Computed values

PBE+D3(BJ) predicts that InSbSeTe2 in R3m (-0.75% uniaxial strain along [1-100]) has an a-axis lattice constant of 4.164 Å, a length of lattice vector c of 28.71 Å, a crystal density of 6.566 g cm⁻³, an average nearest-neighbour interatomic distance of 2.892 Å, a shortest bond length from In to its first coordination sphere of 2.743 Å and a longest In bond length in the first coordination shell of 3.073 Å.

PBE gives In$_{2}$GaAsSb$_{2}$ in P3m1, No. 156 an a-axis lattice constant of 4.491 Å, a length of lattice vector c of 11.00 Å, a crystal density of 5.337 g cm⁻³ and an average nearest-neighbour interatomic distance of 2.678 Å.

PBEsol gives ScAlO$_{3}$ in R3c, No. 161 (+3% equibiaxial strain in (0001)) an a-axis lattice constant of 5.222 Å, a length of lattice vector c of 12.85 Å, a crystal density of 3.938 g cm⁻³, an average nearest-neighbour interatomic distance of 1.948 Å, a shortest bond length from Al to its first coordination sphere of 1.910 Å and a longest Al bond length in the first coordination shell of 1.988 Å. Experiment gives unstrained ScAlO3 (perovskite, Pnma) a density of 4.28 g/cm³.

PBEsol gives Mn$_{4}$Co$_{4}$CN in P4/mmm, No. 123 an a-axis lattice constant of 3.683 Å, a length of lattice vector c of 7.535 Å, a crystal density of 7.824 g cm⁻³ and an average nearest-neighbour interatomic distance of 1.998 Å.

r2SCAN gives Pt$_{2}$Al$_{3}$ in P$\bar{3}$m1, No. 164 an a-axis lattice constant of 4.207 Å, a length of lattice vector c of 5.194 Å, a crystal density of 9.828 g cm⁻³, an average nearest-neighbour interatomic distance of 2.513 Å, a shortest bond length from Pt to its first coordination sphere of 2.496 Å and a longest Pt bond length in the first coordination shell of 2.983 Å. As measured, Pt2Al3 (P-3m1) has a = 4.207, c = 5.173 Å (Ni2Al3 type, powder XRD with LaB6 standard). As measured, Pt2Al3 (phase not stated) has a density of 9.862 g/cm³ (phase stable below 1794 K, X-ray).

r2SCAN predicts that bixbyite Y$_{2}$O$_{3}$ has an a-axis lattice constant of 10.61 Å, a crystal density of 5.021 g cm⁻³, an average nearest-neighbour interatomic distance of 2.251 Å, a shortest bond length from Y to its first coordination sphere of 2.248 Å and a longest Y bond length in the first coordination shell of 2.336 Å. Experiment gives it a = 10.604 Å (bixbyite) and a density of 4.95 g/cm³.

PBEsol gives Ba$_{2}$SnTiO$_{6}$ in Fm$\bar{3}$m, No. 225 (pressurized to 3 GPa) (remark: doubtful) an a-axis lattice constant of 8.070 Å.

PBEsol predicts that PtPdSi$_{2}$ in Pmn2$_{1}$, No. 31 (ε_[100] = +1.2%, uniaxial) has an a-axis lattice constant of 3.577 Å, a b of 5.529 Å, a length of lattice vector c of 5.961 Å, a crystal density of 10.07 g cm⁻³, an average nearest-neighbour interatomic distance of 2.422 Å and a shortest bond length from Pd to its first coordination sphere of 2.412 Å.

PBEsol gives β-Ge3N4 in P63/m (+0.75% biaxial strain in the (0001) plane) an a-axis lattice constant of 8.117 Å, a length of lattice vector c of 3.074 Å, a crystal density of 5.186 g cm⁻³, an average nearest-neighbour interatomic distance of 1.843 Å, a shortest bond length from N to its first coordination sphere of 1.843 Å and a longest N bond length in the first coordination shell of 1.859 Å. In the lab, unstrained Ge3N4 (rhombohedral, R-3) shows a density of 5.29 g/cm³ (X-ray). In the lab, unstrained Ge3N4 (β, P63/m) shows a = 8.028, c = 3.077 Å.

r2SCAN predicts that CdZn$_{3}$S$_{2}$Se$_{2}$ in R3m, No. 160 (+2.4% equibiaxial strain in (11$\bar{2}$0)) has an a-axis lattice constant of 4.042 Å, a length of lattice vector c of 40.23 Å, a crystal density of 4.745 g cm⁻³, an average nearest-neighbour interatomic distance of 2.419 Å, a shortest bond length from S to its first coordination sphere of 2.356 Å and a longest S bond length in the first coordination shell of 2.530 Å.

PBE predicts that CsH$_{2}$PO$_{4}$ in P2$_{1}$, No. 4 has an a-axis lattice constant of 4.953 Å, a b of 6.474 Å, a length of lattice vector c of 8.031 Å, a crystal density of 3.078 g cm⁻³, an average nearest-neighbour interatomic distance of 1.476 Å and a lattice angle β of the conventional cell of 105.6 deg. When it is measured, a = 7.899, b = 6.294, c = 4.898 Å (100 K, on the paper's own axes). When CsH2PO4 (P21/m) is measured, the density is 3.304 g/cm³ (298 K).

PBE gives RhCo3Si4 in R3 an a-axis lattice constant of 6.370 Å, a length of lattice vector c of 7.861 Å, a crystal density of 7.071 g cm⁻³, an average nearest-neighbour interatomic distance of 2.341 Å, a shortest bond length from Rh to its first coordination sphere of 2.397 Å and a longest Rh bond length in the first coordination shell of 2.791 Å.

PBE predicts that Sb$_{2}$S$_{2}$Te in I4/mmm, No. 139 (pressurized to 3 GPa) has an a-axis lattice constant of 4.457 Å, a length of lattice vector c of 12.35 Å, a crystal density of 5.892 g cm⁻³, an average nearest-neighbour interatomic distance of 2.832 Å, a shortest bond length from Te to its first coordination sphere of 3.559 Å and a longest Te bond length in the first coordination shell of 3.808 Å.

PBE gives Sc$_{6}$Mn$_{6}$OsGa$_{16}$ in Immm, No. 71 an a-axis lattice constant of 8.695 Å, a b of 8.723 Å and a length of lattice vector c of 12.63 Å.

PBE+U gives Zn$_{2}$CrNi$_{3}$O$_{8}$ in R$\bar{3}$m, No. 166 an a-axis lattice constant of 5.910 Å and a length of lattice vector c of 14.54 Å.

r2SCAN predicts that MgBa2TeO6 in Fm-3m has an a-axis lattice constant of 8.138 Å, a crystal density of 6.441 g cm⁻³ and an average nearest-neighbour interatomic distance of 2.146 Å.